Calculated properties

CrV2SbO8 (C2/m), transition: Curie by r2SCAN+U fit to orders, Monte Carlo => Curie temperature from exchange parameters fitted to energies of magnetic configurations 111 K
Na2LiRu2P2 (I4/mmm) by r²SCAN => shear modulus 32 GPa, Young's modulus (Y) 76 GPa
RbKPdSb2 (Cmcm) by r2SCAN+rVV10 => density ρ 4.79 g/cc, energy of cohesion 2.95 eV atom⁻¹
NaCuF4 (C2/m) by AFQMC on cohesion (with the RPA's size correction) => E_coh (AFQMC) 3.28 eV atom⁻¹, relative correlation contribution to the cohesive energy 36 %
MgCr2TiO6 (R3) by r2SCAN+U => volume per atom 10.0 Å^3/atom
NaMgAs (P4/nmm) by r2SCAN+rVV10 => bulk modulus 38 GPa
cubic perovskite CsCaBr3 by r2SCAN+rVV10 => volume per atom 36.2 Å^3/atom
CsNaV2O6 (I4/m) by r²SCAN => density ρ 3.12 g/cc, energy above the convex hull of competing phases 44 meV atom⁻¹, energy of cohesion 5.30 eV atom⁻¹
Ba2TiO4 (C2/m), temperature: 300 by r²SCAN => κph ∥ c (300 K, BTE, r2SCAN) 1.56 W/mK
NaSrYI6 (P-31c) by GGA-PBE => shear modulus 4.6 GPa, Young's modulus (Y) 12 GPa
NiAs-type CoS by GGA-PBE => formation energy -0.28 eV atom⁻¹ [observed: formation enthalpy = -82.8 kJ/mol, or -0.429 eV/atom]
Na3Mn2Co2P4 (I4mm) by r²SCAN => density ρ 3.91 g/cc, energy above the convex hull of competing phases 61 meV atom⁻¹, energy of cohesion 3.53 eV atom⁻¹, density of states at the Fermi energy 0.31 per eV per atom
LaRu2Al2 (I4/mmm) by r²SCAN => volume per atom 19.1 Å^3/atom
La2Pt2Sb (Immm) by r²SCAN => volume per atom 24.6 Å^3/atom
CsCrOF2 (Cmcm) by r2SCAN+rVV10 => maximum local magnetic moment 2.24 μB, spontaneous magnetization 0.00 T, energy of the lowest non-ferromagnetic order relative to the ferromagnetic state -112 meV per magnetic atom
ThCuAl (P63mc) by r²SCAN => formation energy -0.32 eV atom⁻¹
LaAlSi2 (P-3m1) by r²SCAN => calculated energy gap 0.00 eV
LiOsWO6 (P312) by r²SCAN => net magnetization 0.00 μB per atom
Rb2Se2 (P-62m) by HSEsol => calculated energy gap 1.79 eV
Nb3C14Te6 (P3) by r2SCAN+rVV10 => density ρ 5.11 g/cc, energy above the convex hull of competing phases 35 meV atom⁻¹, energy of cohesion 6.41 eV atom⁻¹, density of states at the Fermi energy 0.18 per eV per atom
pyrochlore Cd2Os2O7 by r²SCAN => maximum local magnetic moment 1.07 μB, spontaneous magnetization 0.00 T, energy of the lowest non-ferromagnetic order relative to the ferromagnetic state -218 meV per magnetic atom [observed: ordered moment = 0.59 μB (cubic pyrochlore, powder, for Os, neutron diffraction)]
VOF (Cmmm) by r2SCAN+rVV10 (remark: the magnetic order is undecided) => net magnetization 0.67 μB per atom
Ag3VS4 (P-43m) by GGA-PBEsol => formation energy -0.39 eV atom⁻¹
LaRuRhAs2 (I-4m2) by r²SCAN => shear modulus 41 GPa, Young's modulus (Y) 111 GPa
Co2NiPt (P4/mmm) by r²SCAN => density ρ 12.81 g/cc, energy above the convex hull of competing phases 7 meV atom⁻¹, energy of cohesion 5.05 eV atom⁻¹, density of states at the Fermi energy 0.67 per eV per atom
LiMgAs (F-43m) by r2SCAN+rVV10 => volume per atom 19.4 Å^3/atom
PbFCl-type CaHBr by r2SCAN+rVV10 => calculated difference between the minimum direct gap and the fundamental band gap of the freestanding monolayer 0.00 eV, monolayer ionization potential 7.11 eV, vacuum level difference across the freestanding monolayer 0.00 eV, calculated band gap shift of the free-standing single layer relative to the bulk 0.23 eV, net magnetic moment per unit area of a freestanding monolayer 0 μB per nm²
CaMoO3 (Pnma) by GGA-PBE => formation energy -2.35 eV atom⁻¹ [observed: formation enthalpy = -299.4 kcal/mol (298 K)]
Cs2PdBr4 (I4/mmm) by HSE => calculated minimum direct band gap 2.86 eV
LiRu3Si2 (I4/mmm) by the learned potential PET-MAD, at its own relaxed structure and not DFT's => equilibrium volume predicted by a machine-learned interatomic potential 12.13 Å^3/atom, MLFF-predicted E_form after MLFF relaxation -0.486 eV atom⁻¹, energy relative to competing phases from a machine-learning potential at its own optimized geometries -16 meV atom⁻¹
NaSrAgC4 (I4mm) by r²SCAN => volume per atom 20.2 Å^3/atom
Ti4Mn3Cu (Im-3m) by r²SCAN => formation energy -0.09 eV atom⁻¹